Calculations on KLaSn2O6 [P4/mmm, no. 123] (+0.8% biaxial strain in the (001) plane) with hybrid DFT (HSE06) yield a computed energy gap of 3.01 eV.

Experiment gives CdTe (P63mc) a band gap of 1.47 eV (film, UV-Vis absorption). Calculations on wurtzite CdTe [P6_3mc, no. 186] with hybrid DFT (HSE06) yield a computed energy gap of 1.40 eV.

Calculations on Zn3S2Te [I-4m2] (-4.5% biaxial strain in the (001) plane, other dimensions held) with HSEsol yield a computed energy gap of 2.00 eV.

With HSE06@PBE, we obtain for SnSi7C8 [P3m1, no. 156] (-2% uniaxial strain along [0001]) a computed energy gap of 1.90 eV.

Calculations on Hg3Zn2S3Se2 [Cm, no. 8] with DFT (r2SCAN) yield a computed energy gap of 0.38 eV.

Calculations on In2Al3P2As3 [R3m, no. 160] (at 2 GPa) with HSE06+D3(BJ) yield a computed energy gap of 1.52 eV.

Calculations on Hf3ZrO8 [P-4m2, no. 115] (-0.5% biaxial strain in the (100) plane) with DFT (PBEsol) yield a computed energy gap of 4.17 eV.

In the lab, SiC (R3m) shows a band gap of 2.86 eV (21R, exciton energy gap, at 4.2 or 6 K). Calculations on 21R-SiC [R3m, no. 160] with mBJ yield a computed energy gap of 2.80 eV.

With DFT (PBE), we obtain for Ni4PdCuSn2 [R-3m] a computed energy gap of 0.00 eV.

In experiments on Ba2N (R-3m) at ambient pressure, the band gap is 0 eV (metallic, no gap). With DFT (PBE), we obtain for Ba2N [R-3m, no. 166] (at 1 GPa) a computed energy gap of 0.00 eV.

With HSE06@PBE, we obtain for Ga2AlP3 [R3, no. 146] a computed energy gap of 2.24 eV.

With PBE0@PBE, we obtain for SnPtS2Se2 [P3m1, no. 156] (+3.38% shear strain between [11-20] and [0001]) a computed energy gap of 1.20 eV.

As measured, HfO2 (phase not stated) has a band gap of 5.68 eV. With DFT (r2SCAN), we obtain for orthorhombic-I HfO2 [Pbca, no. 61] a computed energy gap of 4.54 eV.

Experiment gives HfTiO4 (orthorhombic, Pbcn) an optical gap of 3.42 eV (film, annealed, indirect allowed transition, XPS Hf:Ti 0.38:0.62, optical absorption). Calculations on HfTiO4 [P-4m2, no. 115] (on the lattice of HfSnO4) with GW (G₀W₀@PBE) yield a computed energy gap of 3.59 eV.

With hybrid DFT (HSE06), we obtain for Ca2Mg4SbBi3 [P3m1] a computed energy gap of 1.25 eV.

With DFT (PBEsol), we obtain for NaMn7O7F [P3m1] (+1.6% uniaxial strain along [0001]) (remark: not the ground state) a computed energy gap of 0.00 eV.

With DFT (PBEsol), we obtain for Ag4SSe [Amm2] a computed energy gap of 0.61 eV.

With PBE0, we obtain for ScGe2SbTe5 [P3m1, no. 156] (+0.5% uniaxial strain along [11-20]) a computed energy gap of 1.24 eV.

Experiment gives unstrained Si3N4 (P31c) an optical gap of 5.6 eV (powder, diffuse reflectance edge). Calculations on α-Si3N4 (-2.4% biaxial strain in the (0001) plane) with PBE+D3(BJ) yield a computed energy gap of 5.12 eV.

Calculations on Ge5Si3 [P3m1] with DFT-LDA yield a computed energy gap of 0.22 eV.

With GFN1-xTB (tight binding), we obtain for TaW3Se8 [Pmm2, no. 25] (+1.5% biaxial strain in the (010) plane) a computed energy gap of 0.00 eV.

Calculations on HgZnSSe [R3m, no. 160] with HSE06@PBE yield a computed energy gap of 1.21 eV.

With HSE06@PBE, we obtain for GaAl5As6 [P3m1, no. 156] a computed energy gap of 1.93 eV.

Calculations on Sn3CdO4 [P4mm] with rev-vdW-DF2 yield a computed energy gap of 0.79 eV.

With DFT (PBE), we obtain for Pb2HfTiO6 [P4/mmm, no. 123] (started as Pmmm) a computed energy gap of 1.71 eV.

With r2SCAN+D3(BJ), we obtain for Cu3Zn3OS5 [P3m1, no. 156] a computed energy gap of 0.00 eV.

Calculations on Cu2InGaO4 [P-3m1, no. 164] with GW (G₀W₀@PBEsol) yield a computed energy gap of 1.37 eV.

Calculations on Ge3Si3N8 [Imm2, no. 44] (+2% biaxial strain in the (001) plane, other dimensions held) with HSE06@PBE yield a computed energy gap of 3.10 eV.

Calculations on Be2Zn2STe3 [Cm] (+1% biaxial strain in the (001) plane) with HSE06@PBE yield a computed energy gap of 2.14 eV.

Calculations on Fe6CoNi5 [P4/mmm, no. 123] (+1% biaxial strain in the (001) plane) with DFT (PBEsol) yield a computed energy gap of 0.00 eV.

Calculations on SrAg4CdO4 [C2] with DFT (PBE) yield a computed energy gap of 0.54 eV.

Calculations on IrPdSi2 [Pmn2_1, no. 31] (+3% biaxial strain in the (001) plane, other dimensions held) with DFT (PBE) yield a computed energy gap of 0.00 eV.